We ran DFT (PBE) on TaTiO4 [Cmmm] (+1.5% biaxial strain in the (100) plane) and found that its average DOS within approximately ±0.2 eV of the Fermi level is 0.536 states/eV per atom, its spin polarization P close to the Fermi level is 63.52 %, its maximum atom-resolved spin moment is 0.556 Bohr magnetons, its energy difference ΔE with respect to the unstrained lattice is 6.846 meV/atom and its mean biaxial stress (tension positive) is 6.415 GPa.
When hexagonal W₂SeTe₃ [P6̄m2] is calculated with rev-vdW-DF2, the enthalpy of formation is -0.16 eV atom⁻¹.
We ran DFT (PBEsol) on monoclinic V₂NbTaO₁₀ [Pm] and found that its enthalpy of formation is -2.52 eV atom⁻¹.
We ran MS2 on tetragonal MoHfN₂ [P4/mmm] (in the HfZrN₂ lattice) and found that its average DOS within approximately ±0.2 eV of the Fermi level is 0.721 states/eV per atom and its average electron speed at the Fermi level is 4.267 10⁵ m/s.
When an ultrathin sheet of GaInSSe (both in-plane lattice constants changed by +1%) is calculated with DFT-LDA, the hole effective mass (harmonic mean over directions) is 0.278 mₑ, the energy difference ΔE with respect to the unstrained lattice is 1.631 meV/atom and the mean in-plane 2D stress (positive = tensile) is 0.822 N/m.
When hexagonal PdBi [P6₃/mmc] is calculated with WC (remark: doubtful: it includes the strain energy of another functional's geometry), the total energy with respect to the Cmc21 structure is -6.43 meV/atom.
When tetragonal NbTiO₄ [P4̄m2] (at 1.5 GPa) is calculated with DFT (r2SCAN), the average DOS within approximately ±0.2 eV of the Fermi level is 0.564 states/eV per atom, the spin polarization P close to the Fermi level is 97.21 % and the maximum atom-resolved spin moment is 0.422 Bohr magnetons.
When Co3Ni3Sn4TeS3 [Cm] is calculated with DFT (PBEsol), the cell parameter a is 9.508 angstrom, the lattice constant b is 5.363 angstrom, the length of lattice vector c is 9.307 angstrom, the mass density is 7.799 g cm⁻³, the avg. NN distance rNN is 2.315 angstrom and the lattice angle β of the conventional cell is 109.4 deg.
When orthorhombic Cs₅Cl₃Br₂ [Cmmm] is calculated with DFT (PBE) (remark: doubtful: it includes the strain energy of another functional's geometry), the enthalpy of formation is -1.90 eV atom⁻¹.
We ran DFT (PBE) on rock-salt AgF [Fm-3m] and found that its cell volume per atom is 15.9 Å3/atom. In experiments on AgF (Fm-3m), the volume is 14.89 Å³/atom (diffraction).
We ran DFT (PBEsol) on hexagonal NbZr₂N₃ [P6̄m2] and found that its average DOS within approximately ±0.2 eV of the Fermi level is 0.575 states/eV per atom.
When monoclinic Os₄Al₁₃ [C2/m] (uniaxial strain ∥ [100]: +1.5%) is calculated with SCAN, the cell volume per atom is 15.2 Å3/atom.
When hexagonal ScLuAl₂O₆ [P6̄m2] is calculated with SevenNet-l3i5 (machine-learned potential) (remark: without LO-TO splitting), the maximum zone-center phonon frequency (no LO-TO splitting) is 801 1/cm.
We ran DFT (PBE) on cubic WO₂ [Pa3̄] and found that its average DOS within approximately ±0.4 eV of the Fermi level is 1.029 states/eV per atom.
We ran DFT (PBEsol) on monoclinic Zn₂CdO₃ [Cm] (+2% [010] uniaxial strain, lateral dimensions fixed) and found that its avg. NN distance rNN is 2.010 angstrom, its d_min(Zn–first shell) is 1.942 angstrom and its longest Zn–neighbour distance in the first coordination sphere is 2.052 angstrom.
When beta-InSe is calculated with hybrid DFT (HSE06), the theoretical direct band gap is 1.213 eV. In the lab, it shows a band gap of 1.34 eV (single crystal, 17 K, optical absorption edge).